Calculated properties

When Nd2Ti2O7 (space group P21) is calculated with PBEsol, the V/N is 12.2 A^3/atom. When it is measured, the volume is 12.25 Å³/atom (diffraction).

We ran r2SCAN+rVV10 on KYbSiS4 (space group P21) and found that its energy of cohesion is 4.41 eV/atom.

We ran vdW-DF-cx on intermetallic La3Ni (space group Pnma, #62) and found that its formation enthalpy is -0.18 eV/atom. Experiment gives La3Ni (Pnma) a formation enthalpy of -52.1 kJ/mol.

We ran revTPSS on rock-salt NaF and found that its V/N is 12.7 A^3/atom. In experiments on it, the volume is 12.49 Å³/atom (341 K, diffraction).

We ran r2SCAN0 on beta-Cs2SO4 (remark: the highest polar mode's) and found that its TO phonon frequency at Γ is 1187 cm⁻¹.

We ran r2SCAN on W and found that its C33 is 557 GPa, its C44 is 153 GPa and its C66 is 153 GPa. Experimentally, W (Im-3m) has a C44 of 151 GPa (bcc, single crystal, 298 K).

We ran optB88-vdW on rock-salt BaO (space group Fm-3m, #225) and found that its bulk modulus is 76 GPa. When it is measured, the bulk modulus is 66.2 GPa (halite, 298 K, isothermal, K' fixed at 5.7).

When InBa2SbSe5 (space group Cmc2_1, #36) (after r2SCAN+rVV10 structural relaxation) is calculated with TASK, the calculated direct band gap is 2.17 eV.

When perovskite MgKF3 is calculated with revTPSS, the V/N is 12.9 A^3/atom. Experimentally, it has a volume of 12.70 Å³/atom (diffraction).

When inyoite (CaB3O3(OH)5·4H2O) is calculated with rVV10, the formation enthalpy is -1.62 eV/atom.

We ran optB88-vdW on ZrSiS (space group P4/nmm) and found that its P-wave velocity is 7.14 km s⁻¹, its transverse sound speed cT is 4.29 km s⁻¹ and its θ_Debye is 545 K.

When Cd4As2I3 (space group Pa-3, #205) is calculated with HSEsol, the formation enthalpy is -0.43 eV/atom.

When TiBa2Ge2O8 (space group Cmm2, #35) is calculated with r2SCAN+rVV10, the ε(0) is 19.2.

We ran BLYP on rock-salt RbI (space group Fm-3m) and found that its formation enthalpy is -1.60 eV/atom. As measured, it has a formation enthalpy of -333.9 kJ/mol (B1, 298.15 K).

When monoclinic EuPO4 is calculated with HSE06+D3, the formation enthalpy is -2.97 eV/atom. Experiment gives EuPO4 (P21/c) a formation enthalpy of -1870 kJ/mol (powder, 298 K, oxide melt solution calorimetry).

When blue gold (In2Au) is calculated with LAK, the a-axis lattice constant is 6.742 Å. In the lab, it shows a = 6.5 Å (C1 (fluorite or antifluorite type)).

We ran BEEF-vdW on CaSnSiO5 (space group C2/c) and found that its shear modulus (isotropic average) is 46.0 GPa, its E_iso is 121 GPa, its ν (polycrystalline) is 0.314, its C11 is 154 GPa, its C12 is 64.9 GPa and its C13 is 53.8 GPa.

We ran HISS on Ba2GdInSe5 (barium gadolinium indium selenide) (space group Cmc2_1, #36) (after r2SCAN+rVV10 structural relaxation) and found that its calculated band gap Eg is 2.36 eV. In experiments on it, the band gap is 2.24 eV (diffuse reflectance).

When Rh2Si (rhodium silicide) (space group Pnma, #62) is calculated with HSE06, the a-axis lattice constant is 5.362 Å, the unit-cell edge length b is 3.921 Å and the c lattice constant is 7.377 Å. Experiment gives it a = 5.41, b = 3.93, c = 7.38 Å (X-ray diffraction, on the paper's own axes).

When CsCl-type CoTi is calculated with r2SCANh, the a-axis lattice constant is 3.004 Å. In experiments on it, a = 2.991 Å.

We ran BEEF-vdW on type-II clathrate Na3Si17 and found that its formation enthalpy is 0.03 eV/atom.

When Heusler Co2FeGe (space group Fm-3m) is calculated with r2SCAN, the V/N is 11.6 A^3/atom.

When hcp Co (space group P63/mmc) is calculated with revPBE, the a-axis lattice constant is 2.511 Å and the c lattice constant is 4.061 Å. In experiments on Co (P63/mmc), a = 2.51 Å (hexagonal).

When Ru2VSi (ruthenium vanadium silicide) (space group Fm-3m, #225) is calculated with vdW-DF2, the a-axis lattice constant is 6.059 Å.

We ran HSEsol on chalcopyrite CdSiP2 and found that its V/N is 20.8 A^3/atom.

We ran r2SCAN+rVV10 on intermetallic Pd2MnSn (space group Fm-3m, #225) and found that its spin contribution to the Mn magnetic moment is 4.18 μB. As measured, it has an ordered moment of 4.2 μB (for Mn).

We ran LAK on lawrencite (FeCl2) (space group R-3m) and found that its V/N is 22.4 A^3/atom. When it is measured, the volume is 21.91 Å³/atom (diffraction).

We ran vdW-DF-cx on NbN (space group Fm-3m) and found that its shear modulus (isotropic average) is 137 GPa, its E_iso is 362 GPa, its ν (polycrystalline) is 0.318, its C11 is 736 GPa, its C12 is 129 GPa and its C13 is 129 GPa. Experiment gives it a shear modulus of 165 GPa (Voigt average of elastic constants measured by neutron scattering), a Young's modulus of 400 GPa (sound velocity), a Poisson's ratio of 0.26 (sound velocity), a C11 of 608 GPa (295 K, neutron scattering) and a C12 of 134 GPa (295 K, neutron scattering).

We ran optB88-vdW on Rb2AgVS4 (rubidium silver vanadium sulfide) (space group Fddd, #70) and found that its calculated direct band gap is 1.45 eV.

We ran revPBE on NaBrO3 (space group P2_13, #198) and found that its ε(0) is 7.0. Measurements on it find a static permittivity of 5.7 (298 K, at 1 kHz, constant stress).

When CrBr3 (space group R-3) is calculated with B3LYP (remark: it relaxed far from the starting structure; the highest polar mode's), the TO phonon frequency at Γ is 298 cm⁻¹.

When rock-salt TiC is calculated with PBEsol, the bulk modulus is 268 GPa. When it is measured, the bulk modulus is 242 GPa (cubic, polycrystal, 293 K).